Simulation summary

formula; symmetry; system; method; remark; result; observed
hcp Zn; -; at 15 GPa; r2SCAN meta-GGA; -; volume 12.5 Å³/atom; Zn (P63/mmc) at ambient pressure: volume 15.21 Å³/atom (diffraction)
CaF2-type NiSi2; -; -; PET-MAD-S 1.6 (machine-learned potential); without LO-TO splitting; maximum zone-center phonon frequency (no LO-TO splitting) 329 cm-1; -
BaSrZrSnO6; F-43m; -; PBE0; -; computed smallest valence-to-conduction band gap at the same k-point 6.441 eV; -
hexagonal-diamond Ge; -; -; DFT (PBEsol); -; volume 23.1 Å³/atom; Ge (Fd-3m): volume 22.64 Å³/atom (298 K, diffraction)
Ga2InHf2N5; R-3m; on the lattice of Sc2InHf2N5; DFT (PBE); -; "mean nearest-neighbour distance 2.259 Å; mean Ga-site bond distance (CN = 6) 2.234 Å"; -
Y2PF3; Cmmm; at 2 GPa; r2SCAN meta-GGA; -; "longest F–X distance (X = first-shell neighbor) 2.177 Å; ΔV/V_0 -2.981 %"; -
Cu2GeO2; C2/c; -; MACE-MPA-0 (machine-learned potential); -; lowest zone-center optical phonon frequency (negative if imaginary) 39.59 cm-1; -
MnFeCo6; P4/mmm; -2.4% uniaxial strain along [110]; DFT (PBE); -; computed VBM–CBM gap 0.00 eV; -
HfZrTi4N6; C2/m; +1.6% uniaxial strain along [001]; r2SCAN meta-GGA; -; computed VBM–CBM gap 0.00 eV; -
MgSiO3; R32; -; WC; doubtful; harmonic average of the effective mass of holes over crystal directions 2.646 mₑ; -
La8Fe4O17; C2; -; PBE+U; -; "lattice constant a 11.38 Å; unit cell dimension b 11.33 Å; c lattice constant 6.898 Å; ∠(a, c) of the conventional cell 113.7 deg"; -
Al2SeS; P-6m2; -; PBE+D3(BJ); -; "lowest zone-center optical phonon frequency (negative if imaginary) 24.59 cm-1; mean electronic dielectric constant ε_∞ 6.415"; -
tau-MnAl; P4/mmm; -; DFT (PBE); -; B_0 132 GPa; -
In2Al2N3P; Pm; -; MS2; -; computed VBM–CBM gap 0.00 eV; -
K5CuS3; P-62m; -; DFT (PBE); -; CBM effective mass 0.29 mₑ; -
ZnPbO2; P4mm; -; GLLB-SC; -; CBM effective mass 0.38 mₑ; -
ScAs; F-43m; -; PET-MAD-S 1.6+D3(BJ) (machine-learned potential); -; volume 27.5 Å³/atom; ScAs (Fm-3m): volume 20.39 Å³/atom (diffraction)
YGe2NbO8; I-4; +2% uniaxial strain along [100], other dimensions held; DFT (PBEsol); doubtful: the k-points may have missed a band edge, or a crossing of bands; CBM effective mass 1.65 mₑ; -
ThPd4Al8; I4/mmm; -; DFT (PBEsol); -; "elastic stiffness coefficient c33 249.6 GPa; elastic stiffness coefficient c44 64.06 GPa; ν (Hill average) 0.267; longitudinal wave velocity of the polycrystalline aggregate 5.846 km s⁻¹; polycrystalline shear wave velocity 3.296 km s⁻¹; elastic Debye temperature θ_D 431.2 K"; -
InGa2AlO6; R3; +1% uniaxial strain along [0001]; SevenNet-0 (machine-learned potential); -; "strain energy 0.730 meV/atom; uniaxial stress (+ tensile, − compressive) 2.252 GPa"; -
CaIrO3; Cmcm; at 8 GPa; r2SCAN meta-GGA; -; computed VBM–CBM gap 0.00 eV; CaIrO3 (post-perovskite, Cmcm) at ambient pressure: band gap 0.34 eV (resistivity)
Sc4Mn7Al; P-3m1; -; SCAN; -; near-Fermi-level density of states (DOS, window half-width ≈ 0.4 eV) 1.031 states/eV per atom; -
FeCoPt2; Fm-3m; -; DFT (PBEsol); not the ground state; heat of formation 0.04 eV per atom; -
H2ZnSO5; P-1; -1.2% biaxial strain in the (100) plane; r2SCAN meta-GGA; -; "longest Zn–X distance (X = first-shell neighbor) 2.204 Å; strain perpendicular to the (100) plane 0.912 %"; -